According to WC, the (0 1 0) Al₂Ti surface (#65) (18.2 Å thick layer) (remark: doubtful: it includes the strain energy of another functional's geometry) has a surface energy of 1.73 J/m2.
At the rVV10 level, the (11-20) NiAs-type ferrous telluride surface (8.0 Å thick layer) shows a density of states within about 0.4 eV of the Fermi level of 1.166 states/eV per atom, a spin polarisation near the Fermi level of -37.54 % and a largest spin moment on one atom of 1.828 μB.
According to optB88-vdW, a sheet of HfSSe (P2/m) (1 layer) has a cleavage energy of 0.41 J/m2.
According to PBE0@PBE, the (1 1 0) HgNa₂O₂ surface (#139) (4.9 Å thick layer) has an ionization energy of 6.45 eV.
According to GGA-PBE, Na₃LiSb₂Nb₂O₁₂ (#146) has a mean electron effective mass of 0.53 m_e.
According to SCAN, the (11-20) trigonal trimagnesium dibismuthide surface (4.7 Å thick layer) has an ionization energy of 4.70 eV.
According to PET-OMat-S+D3(BJ) (machine-learned potential), GaInSe₂ (#164) (remark: without LO-TO splitting) has a highest zone-center phonon frequency of 260 cm-1.
At the GGA-PBE level, ZnMg₅Hg₂S₄Se₄ (#1) shows a formation energy of -0.95 eV/atom.
According to GGA-PBEsol, β-lutetium disilicate has a mean distance from Lu to its 6 nearest neighbours of 2.220 Å.
According to r2SCAN meta-GGA, Ge replacing As (Ge_As) in ThCr2Si2-type Ru₂BaAs₂ (1 out of 10) has a density of states within about 0.4 eV of the Fermi level of 0.386 states/eV per atom.
According to GGA-PBEsol, the (0 1 0) GaAgCa₂ surface (#38) (6.1 Å thick layer) has a surface energy of 0.76 J/m2.
At the DFT-LDA level, TaWS₃Se (#156) shows a density of states within about 0.4 eV of the Fermi level of 0.342 states/eV per atom.
At the WC level, a thin (001)-oriented layer of NiMo (~11 Å slab cut parallel to {001} of the tetragonal parent structure, with W occupying the outermost Mo sites) shows a density of states within about 0.2 eV of the Fermi level of 1.539 states/eV per atom and a largest spin moment on one atom of 0.000 μB.
According to r2SCAN meta-GGA, Hg replacing Al (Hg_Al) (site 2 of 2) in D022 zirconium trialuminide (#139) (1 out of 27) has a density of states within about 0.4 eV of the Fermi level of 0.366 states/eV per atom.
According to MACE-MPA-0 (machine-learned potential), AlSc₄YN₆ (#8) has a volume of 11.7 Å³/atom.
At the r2SCAN+rVV10 level, MoNbW₂Ge₂Si₆ (#6) (remark: doubtful: it includes the strain energy of another functional's geometry) shows a formation energy of -0.30 eV/atom.
At the DFT-LDA level, Sn₂CGe (#160) shows a volume of 21.8 Å³/atom.
According to r2SCAN meta-GGA, Sr4Mg2P3Cl3 (C2/m) (remark: doubtful: it includes the strain energy of another functional's geometry) has a formation energy of -1.54 eV/atom.
At the GGA-PBEsol level, ZnCdLi₂P₂ (#160) shows a computed smallest direct gap of 0.772 eV.
According to r2SCAN meta-GGA, iron hemiboride (Fe₂B) (#140) has a density of states within about 0.4 eV of the Fermi level of 0.479 states/eV per atom, a spin polarisation near the Fermi level of -34.36 % and a largest spin moment on one atom of 2.321 μB. Experiment gives Fe2B (I4/mcm) an ordered moment of 1.9 μB (tetragonal CuAl2-type, for Fe).
According to r2SCAN meta-GGA, the (0001) face of tin(IV) oxide (SnO₂) (#154) (8.4 Å thick layer) has a surface energy of 0.59 J/m2.
At the LAK level, B₄N₃P (#8) (remark: doubtful: it includes the strain energy of another functional's geometry) shows a formation energy of -0.61 eV/atom.
At the GGA-PBE level, the (1 0 0) face of lanthanum monosilicide (LaSi) (#63) (6.9 Å thick layer) shows a density of states within about 0.2 eV of the Fermi level of 0.865 states/eV per atom.
At the DFT-LDA level, the (0 1 0) Ti₃HfN₄ surface (#12) (4.6 Å thick layer) shows a density of states within about 0.2 eV of the Fermi level of 0.566 states/eV per atom.